First-principles data

Calculations on Nb₄C₂SeSTe₂ (space group Cm) (+1.5% biaxial strain in (100), no Poisson relaxation) with r2SCAN meta-GGA yield a calculated band gap of 0.00 eV.
Calculations on SrCuAsF (space group P4/nmm) (+3.38% shear deformation between [100] and [001]) with r2SCAN+rVV10 yield a D(E) averaged from about 0.2 eV below to about 0.2 eV above E_F of 0.354 states/eV per atom, an E_strained − E_unstrained of 2.863 meV atom⁻¹ and a shear component of the stress tensor of 1.527 GPa.
With DFT (PBEsol), we obtain for Ga₄SiGeSe₂ (space group I-4) a V/N of 23.3 Å³/atom.
Calculations on RbGaH4 (space group F-43m) (+1% biaxial strain in the (111) plane) with DFT-LDA yield a V/N of 15.7 Å³/atom.
Calculations on Sr2MgBN3 (space group P4/mmm) with HSE06 hybrid DFT yield a calculated density of 3.780 g/cm^3, an average nearest-neighbor distance of 1.996 Å, a cell length a of 3.489 Å, a c-axis lattice parameter of 9.107 Å and an average distance from the Mg site to its 6 nearest neighbors of 2.717 Å.
Calculations on Ru₅IrNi₃ (space group P31m) with HSE06 hybrid DFT yield a V/N of 12.6 Å³/atom.
Calculations on Hf₄ZrTiSn₂ (space group I4/mmm) with DFT (PBEsol) yield a B_0 of 118 GPa.
Calculations on SrLaSi₂ (space group Pmc2₁) with MACE-MPA-0 (machine-learned potential) yield a V/N of 26.3 Å³/atom.
Experiment gives unstrained Ag (phase not stated) a band gap of 0 eV (a metal, no gap). With r2SCAN meta-GGA, we obtain for 2H-silver (+1.5% shear deformation between [11-20] and [0001]) a calculated band gap of 0.00 eV.
With TM, we obtain for Rb₂LiIrBr₆ (space group P-3m1) a V/N of 28.7 Å³/atom.
Calculations on Zn₂SSe (space group P3m1) ((0001) plane strained biaxially by -0.5%) with DFT (PBEsol) yield an E_strained − E_unstrained of 0.562 meV atom⁻¹ and a mean in-plane stress σ_∥ (positive = tensile) of -0.707 GPa.
Experiment gives RbYS2 (R-3m) a volume of 26.95 Å³/atom (302 K, diffraction). With PET-OMAD-S (machine-learned potential), we obtain for RbYS2 (space group R-3m) a V/N of 26.4 Å³/atom.
With TM, we obtain for W₂IrNi (space group P4/mmm) a V/N of 14.0 Å³/atom.
With G0W0+BSE, we obtain for Rb₂MgH₄ (space group I4/mmm) a binding energy of the first direct exciton of 0.746 eV, a lowest bright exciton energy of 5.357 eV and a 589 nm refractive index with excitonic contributions included of 1.815.
Calculations on TiSi2-type RuAl₂ (-3% biaxial strain in (001), no Poisson relaxation) with DFT (PBEsol) (remark: without LO-TO splitting) yield an ω_max(Γ) of 499 cm-1.
Calculations on GdOH (space group P4/nmm) with DFT-LDA yield a calculated band gap of 1.03 eV.
With PET-OMAD-S (machine-learned potential), we obtain for BeAg₂GeS₄ (space group I-4) a modulus of rigidity (Hill average) of 22.92 GPa, a Young's modulus (Voigt–Reuss–Hill average) of 62.16 GPa, an elastic tensor component C11 of 98.70 GPa, an elastic tensor component C12 of 65.71 GPa, an elastic tensor component C13 of 60.37 GPa and an elastic tensor component C33 of 82.07 GPa.
With r2SCAN0, we obtain for K₂RbYI₆ (space group R3) a calculated E_g^dir of 5.716 eV.
Calculations on LaAg₅ (space group F-43m) with PET-OMat-S (machine-learned potential) yield a heat of formation of -0.20 eV/atom.
Calculations on Zn₂PbSeS₃ (space group Cm) with r2SCAN meta-GGA yield a heat of formation of -0.58 eV/atom.
With DFT (PBEsol), we obtain for Ag₃In (space group I4/mmm) a resistivity–mean free path product in the basal plane of 8.808 10⁻¹⁶ Ω m² and a (ρλ)_c of 8.868 10⁻¹⁶ Ω m².
Calculations on CsRbPdH₄ (space group Pmmm) with r2SCAN+SOC yield a heat of formation of -0.33 eV/atom.
With r2SCAN meta-GGA, we obtain for MgPb₃Sn₂Se₆ (space group P3m1) (+5.4% shear deformation between [11-20] and [1-100]) a shortest Mg nearest-neighbour distance of 2.728 Å.
With r2SCAN+rVV10, we obtain for K₂CaCdSb₂ (space group P-4m2) (remark: doubtful) a hole effective mass (harmonic mean over directions) of 0.380 mₑ.
Calculations on ScPdGa (space group P-6m2) with PET-OMat-S (machine-learned potential) yield a B_0 of 95 GPa.
With DFT (PBEsol), we obtain for W₃Ta (space group Pm-3n) an intrinsic resistivity at 300 K of 40.2 μΩ-cm.
Experimentally, ZnO (P63mc) has a volume of 11.90 Å³/atom (293 K, diffraction). Calculations on zinc oxide (space group I4/m) with DFT (PBEsol) yield a V/N of 14.0 Å³/atom.
With PBEsol+DMFT, we obtain for MoFe₂AlN (space group P4/mmm) a largest paramagnetic-state d-shell local moment at long times of 1.467 μB, a largest instantaneous d-shell magnetic moment of 2.144 μB and a quasiparticle mass renormalization of 3.658.
Calculations on CdGe2SiP4 (space group Fmm2) with DFT (PBEsol) yield a heat of formation of -0.04 eV/atom.
Calculations on La2RuSe (space group P4/mmm) with DFT (PBEsol) (remark: doubtful) yield a mean Fermi velocity ⟨v_F⟩ of 3.819 10⁵ m/s.
Calculations on BaSr₃Cd₂Sb₄ (space group Cm) with DFT (PBEsol) yield a heat of formation of -0.85 eV/atom.
With DFT (PBEsol), we obtain for BaSr₂TiSn₂O₉ (space group P3m1) an elastic-constant Debye temperature T_D of 551.5 K.